HSE06 gives Na3GdO3 in Pm-3m an Eg^HSE06 of 2.66 eV.

r2SCAN+rVV10 predicts that WBe4C3 in P6_3/mmc has a cell volume per atom of 7.5 Å³ per atom.

PBE predicts that CsTaF6 in Fm-3m has a cell volume per atom of 30.8 Å³ per atom.

PBE predicts that NaMn2F7 in C2/c has a crystallographic density Dx of 2.88 g/cc, an energy above the convex hull of competing phases of 24 meV per atom, an E_coh of 4.22 eV per atom and a N(EF) of 0.02 per eV per atom.

r2SCAN+U fit to orders predicts that La2CrO2I4 in P2_1/m (transition: Néel) has a θCW (fit to energies of magnetic configurations) of 31 K, a magnon bandwidth from energy mapping of 16 meV and a magnon velocity from energy mapping of 2.7 km/s.

r2SCAN+rVV10 predicts that K3TeF in Pm-3m has an E_f of -1.97 eV per atom.

r2SCAN+U predicts that LaNiO3 in Pnma has a largest local moment of 1.19 μB, a saturation magnetization of 0.20 T, a magnitude of the spin polarisation of the Fermi-level density of states of 100 % and an energy advantage of parallel spin alignment over the best alternative arrangement of 25 meV per magnetic atom.

r2SCAN+U gives CrRuF6 in R-3 a crystallographic density Dx of 4.65 g/cc.

r2SCAN gives Sr2CrRuO6 in Fm-3m a crystallographic density Dx of 6.01 g/cc, an energy above the convex hull of competing phases of -49 meV per atom and an E_coh of 5.47 eV per atom.

PBE predicts that TbOCl in P4/nmm (remark: 4f moments left out) has a magnetic moment of 0.00 μB per atom.

r2SCAN+U predicts that Ba6Cr5SiO16 in Imm2 (remark: the magnetic order is undecided) has a magnetic moment of 0.07 μB per atom.

r2SCAN gives olivine Mn2GeS4 a calculated direct gap Eg^dir of 1.14 eV.

PBE gives LuRhSn in P-62m a magnetic moment of 0.00 μB per atom.

HSEsol gives NbS4 in C2/c a calculated band-gap energy of 1.23 eV.

optB86b-vdW predicts that PbHgF4 in I41/amd has a cell volume per atom of 15.9 Å³ per atom.

Measurements on Co3O4 (Fd-3m) find a volume of 9.43 Å³/atom (301 K, diffraction). r2SCAN predicts that Co3O4 in Cmmm has a cell volume per atom of 9.3 Å³ per atom.

r2SCAN gives Os3Ir2Be3B in Amm2 a cell volume per atom of 11.1 Å³ per atom.

r2SCAN+rVV10 predicts that Ag2S in Cmcm has a magnetic moment of 0.00 μB per atom.

r2SCAN+rVV10 gives Li5NS in P4/mmm a crystallographic density Dx of 1.80 g/cc, an energy above the convex hull of competing phases of 17 meV per atom and an E_coh of 3.18 eV per atom.

r2SCAN+rVV10 gives LaOI in R-3m a magnetic moment of 0.00 μB per atom.

r2SCAN+rVV10 predicts that Ca3Mg3N4 in Pm has a magnetic moment of 0.00 μB per atom.

r2SCAN predicts that LuThAu2 in Amm2 has a cell volume per atom of 24.5 Å³ per atom.

r2SCAN+U predicts that Sr4Fe4O11 in P4/mmm has a crystallographic density Dx of 5.34 g/cc.

r2SCAN+rVV10 predicts that TlSbTe2 in C2/m has a magnetic moment of 0.00 μB per atom.

r2SCAN gives Hf3GeO8 in I-42m a calculated direct gap Eg^dir of 5.39 eV.

r2SCAN gives TaMo3B2C2 in Amm2 a cell volume per atom of 10.5 Å³ per atom.

r2SCAN predicts that CrO in P42/mmc has a largest local moment of 2.77 μB, a saturation magnetization of 0.00 T and an energy advantage of parallel spin alignment over the best alternative arrangement of -317 meV per magnetic atom.

PBE gives GdPdZn in P-62m a calculated band-gap energy of 0.00 eV.

r2SCANh predicts that InAl4P5 in I-4 has a calculated band-gap energy of 2.47 eV.

PBE predicts that V4C2N in P4_122 (compare: mixture) has a DFT-PBE atomic volume of 9.97 Å³ per atom and an energy of formation calculated with the PBE functional of -0.707 eV per atom.

r2SCAN+U gives Ag3CoF6 in P2_1/c a crystallographic density Dx of 6.03 g/cc and an energy above the convex hull of competing phases of -5 meV per atom.

r2SCAN gives KNaBe2P2 in P2_1/m a calculated direct gap Eg^dir of 2.28 eV.